Ga2AlBi3 in P-3m1, No. 164 by PET-OMAD-S (machine-learned potential) -> bulk modulus B 47 GPa
elemental gallium-I by PBE -> bulk modulus B 49 GPa; vs experiment: bulk modulus 56.9 GPa (pseudotetragonal, 273 K)
B1 yttrium mononitride by PBEsol -> bulk modulus B 172 GPa
Hf2MoN3 in P-3m1, No. 164 by PET-MAD-S 1.6 (machine-learned potential) -> bulk modulus B 243 GPa
In3GaAl2Sb6 in P-4m2, No. 115 by MACE-MPA-0 (machine-learned potential) -> bulk modulus B 46 GPa
niobium(IV) carbide in Fm-3m, No. 225, same cell size and shape as HfC by PBEsol -> bulk modulus B 215 GPa; vs experiment: NbC (Fm-3m): bulk modulus 307 GPa (initial value from lattice parameter compression, shock-based marker pressure scale, high-pressure X-ray diffraction)
lead dichloride in Fm-3m, No. 225 by PBE -> bulk modulus B 37 GPa; vs experiment: PbCl2 (Pnma): bulk modulus 34 GPa (powder, high-pressure XRD equation of state)
BaZnPF in P4/nmm, No. 129 by PET-MAD-S 1.6+D3(BJ) (machine-learned potential) -> bulk modulus B 59 GPa
In2GaSb3 in Imm2, No. 44 by PBEsol -> bulk modulus B 45 GPa
SnSi5 in Imm2, No. 44, same cell size and shape as GeSi5 by GFN1-xTB (tight binding) -> bulk modulus B 103 GPa
nickel titanium austenite by MACE-MPA-0 (machine-learned potential) -> bulk modulus B 139 GPa; vs experiment: bulk modulus 140 GPa (B2)
ZrAgSiAs in P4/nmm by SevenNet-l3i5 (machine-learned potential) -> bulk modulus B 109 GPa